Simulation summary

| crystal | space group | system | method | remark | result | expt. |
|---|---|---|---|---|---|---|
| MoP | P-6m2 | -0.8% uniaxial strain along [0001] | LDA | - | mean atomic volume 14 Å^3/atom | unstrained MoP (P-6m2): volume = 14.35 Å³/atom (diffraction) |
| W$_2$CoNi | Pmmm | biaxially strained by +2.25% in the (001) plane | revTPSS | - | electronic density of states near the Fermi level (within about 0.2 eV) 0.765 states/eV per atom; average v$_F$ 3.591 10⁵ m/s | - |
| Rb2IBr | P4/mmm | - | GGA-PBE | - | mean atomic volume 41 Å^3/atom | - |
| HgGeSbBi | R3m | - | PET-OMAD-S (machine-learned potential) | - | formation energy 0.2 eV/atom | - |
| GeSn5N8 | I-4 | - | PET-OMat-S (machine-learned potential) | - | mean atomic volume 15 Å^3/atom | - |
| zinc-blende AlP | F$\bar{4}$3m | - | GGA-PBE | - | theoretical density 2.304 g/cm3; mean NN distance 2.385 angstrom; cell length a 5.508 angstrom; avg. NN distance at the Al site (4 neighbors) 2.385 angstrom | density = 2.424 g/cm³ (zincblende, calculated from crystal structure), a = 5.467 Å |
| monoclinic In$_2$Ge$_2$O$_7$ | - | +1% [001] uniaxial strain, lateral dimensions fixed | GGA-PBEsol | - | E(ε) − E(0) 0.815 meV atom⁻¹; uniaxial tensile stress (negative in compression) 2.033 GPa | - |
| WTi2VO8 | C222 | +3.6% uniaxial strain along [010], other dimensions held | SCAN | - | magnetic moment 0.2 μB per atom | - |
| Pb2HfZrO6 | P4mm | - | PET-OMat-S (machine-learned potential) | - | mean atomic volume 15 Å^3/atom | - |
| W$_3$Mo | R$\bar{3}$m | (0001) in-plane biaxial strain of +2%, no out-of-plane cell relaxation | EAM (force field) | - | E(ε) − E(0) 26.00 meV atom⁻¹; mean in-plane stress σ$_∥$ (positive = tensile) 12.56 GPa | - |
| HfSe2 | P63/mmc | - | PBE+D3(BJ) | - | G$_H$ 18.75 GPa; E$_{VRH}$ 48.68 GPa; total energy relative to the octahedrally coordinated 1T polytype 175.8 meV atom⁻¹; Poisson's ratio ν$_H$ in the Hill approximation 0.298 | - |
| CuMnTe2 | R-3m | - | SevenNet-0 (machine-learned potential) | - | mean atomic volume 22 Å^3/atom | - |
| Li$_2$AuSn | F$\bar{4}$3m | - | GGA-PBE | without LO-TO splitting | top zone-centre optical mode 333 cm-1 | - |
| PbFI | P4/nmm | - | GGA-PBE | - | softest optical mode frequency at q = 0 (negative if unstable) 32.66 cm-1; relative permittivity ε$_r$ (electronic contribution, averaged over directions) 5.071; directionally averaged long-wavelength refractive index 2.252 | - |
| ZrTi2PdSi4 | Pm | - | PET-OMat-S (machine-learned potential) | - | bulk modulus 122 GPa | - |
| InGa$_2$Al$_3$N$_6$ | Cm | uniaxial strain ε = +0.5% along [001] | GGA-PBEsol | - | conduction-band effective mass 0.23 mₑ | - |
| cubic PbZrO3 | Pm-3m | - | GGA-PBEsol | - | mean atomic volume 14 Å^3/atom | PbZrO3 (Pbam): volume = 14.27 Å³/atom (100 K, diffraction) |
| LaLuO3 | P3m1 | - | HSE | - | calculated E$_g$^dir 6.000 eV | LaLuO3 (Pnma): optical gap = 5.6 eV (at an unstated temperature, on a single crystal) |
| HfReS$_2$Te$_2$ | Imm2 | biaxially strained by -2% in the (001) plane | GGA-PBE | - | longest Hf bond length in the first coordination shell 2.463 angstrom; ε$_⊥$ (normal to the (001) plane) 2.001 % | - |
| D022 TaAl3 | I4/mmm | +2% uniaxial strain along [001] | GGA-PBE | - | cell length a 3.850 angstrom; length of lattice vector c 8.745 angstrom; theoretical density 6.710 g/cm3; mean NN distance 2.722 angstrom; shortest Al–X distance (X in the first shell) 2.722 angstrom; longest Al bond length in the first coordination shell 2.913 angstrom | unstrained TaAl3 (D0_22 type, I4/mmm): a = 5.433 Å (larger face-centred cell); unstrained TaAl3 (I4/mmm): density = 6.9 g/cm³ |
| CaCoSi$_2$O$_6$ pyroxene | - | uniaxial strain ε = +2% along [010] | r²SCAN | - | maximum atom-resolved spin moment 2.709 μB; E(ε) − E(0) 1.571 meV atom⁻¹; uniaxial tensile stress (negative in compression) 2.549 GPa | unstrained CaCoSi2O6 (C2/c): ordered moment = 3.3 μB (for Co, neutron powder diffraction) |
| RuCoNiSi$_6$ | Imm2 | biaxially strained by -1% in the (001) plane | PET-OMat-S (machine-learned potential) | - | mean atomic volume 14 Å^3/atom | - |
| Li$_4$MnCo$_3$O$_8$ | R$\bar{3}$m | (0001) in-plane biaxial strain of -3%, no out-of-plane cell relaxation | GGA-PBE | - | maximum atom-resolved spin moment 1.902 μB; E(ε) − E(0) 20.87 meV atom⁻¹; mean in-plane stress σ$_∥$ (positive = tensile) -14.17 GPa | - |
| β-Ga2O3 | C2/m | - | PBE+D3 | doubtful: it includes the strain energy of another functional's geometry | total-energy difference E − E_R$\bar{3}$c 55.67 meV atom⁻¹ | - |
| SnGeSi8 | R3m | +0.75% biaxial strain in the (0001) plane | GFN1-xTB (tight binding) | - | mean atomic volume 23 Å^3/atom | - |
| Nb$_2$AsP | Cc | (001) in-plane biaxial strain of +1.6%, no out-of-plane cell relaxation | r²SCAN | - | mean NN distance 2.584 angstrom; shortest Nb–X distance (X in the first shell) 2.565 angstrom; longest Nb bond length in the first coordination shell 2.675 angstrom | - |
| Ca$_3$Hg$_2$ | P4/mbm | - | CHGNet 0.3.0 (machine-learned potential) | - | mean atomic volume 31 Å^3/atom | - |
| BiMnO2F2 | C2/c | - | PBE+U | - | formation energy -2.3 eV/atom | - |
| La$_2$S$_2$Te | I4/mmm | - | GGA-PBEsol | - | hole effective mass (harmonic mean over directions) 0.341 mₑ | - |
| Cd2SSe | - | sheet | GGA-PBEsol | doubtful | E$_{vac}$ − E$_{CBM}$ 4.6 eV | - |
| In$_2$GaP$_3$ | I$\bar{4}$m2 | - | LDA | doubtful: it includes the strain energy of another functional's geometry | formation energy -0.2 eV/atom | - |
| Na$_2$BiSbO$_6$ | R3 | biaxially strained by +1% in the (0001) plane | HSE06@PBE | - | calculated energy gap 2.7 eV | - |